{"formula": "ScTiN2", "sg": "R-3m", "xc": "GGA-PBEsol", "mean density of states in a window of roughly ±0.2 eV centred on EF [states/eV per atom]": 0.313, "mean Fermi velocity ⟨vF⟩ [10⁵ m/s]": 5.971, "arithmetic mean of the Voigt and Reuss shear moduli [GPa]": 192.1, "VRH-averaged elastic modulus E [GPa]": 461.1, "C11 [GPa]": 504.8, "C12 [GPa]": 125.2}
{"formula": "N2 Pb1 Ti1 Zr1", "sg": "No. 63", "case": "lattice fixed to that of ZrTiPbO2", "xc": "PBEsol+SOC", "mean density of states in a window of roughly ±0.2 eV centred on EF [states/eV per atom]": 0.389}
{"formula": "Ba2 Cu1 S3", "sg": "No. 71", "xc": "HSE", "mean density of states in a window of roughly ±0.2 eV centred on EF [states/eV per atom]": 0.093}
{"formula": "Ag1 Al7", "sg": "No. 10", "xc": "GGA-PBEsol", "mean density of states in a window of roughly ±0.2 eV centred on EF [states/eV per atom]": 0.388}
{"formula": "WC-type NbN", "case": "(10-10) in-plane biaxial strain of -2%", "xc": "GGA-PBEsol", "mean density of states in a window of roughly ±0.2 eV centred on EF [states/eV per atom]": 0.126, "orientationally averaged unscreened plasma frequency [eV]": 2.073, "directionally averaged resistivity–mean free path product [10⁻¹⁶ Ω m²]": 45.39, "strain energy [meV atom⁻¹]": 20.52, "mean biaxial stress (tension positive) [GPa]": -15.98, "experiment": "NbN (Fm-3m): plasma energy 7.17 eV (film, 295 K, Drude-Lorentz fit to published optical spectra)"}
{"formula": "Hf1 Ni1 Ru1 Si2", "sg": "No. 119", "xc": "HSE12", "mean density of states in a window of roughly ±0.2 eV centred on EF [states/eV per atom]": 0.293}
{"formula": "Ag1 Au1 Pt2", "sg": "No. 10", "xc": "GGA-PBEsol", "mean density of states in a window of roughly ±0.2 eV centred on EF [states/eV per atom]": 0.493, "mean Fermi velocity ⟨vF⟩ [10⁵ m/s]": 6.223, "arithmetic mean of the Voigt and Reuss shear moduli [GPa]": 60.46, "VRH-averaged elastic modulus E [GPa]": 165.8, "polycrystalline Poisson's ratio ν (Hill average)": 0.371, "polycrystalline P-wave velocity [km s⁻¹]": 4.015}
{"formula": "rutile VO2", "sg": "No. 136", "xc": "r²SCAN+SOC", "mean density of states in a window of roughly ±0.2 eV centred on EF [states/eV per atom]": 0.457, "max. atomic spin moment ms [μB]": 1.113, "maximum absolute local orbital moment [μB]": 0.022}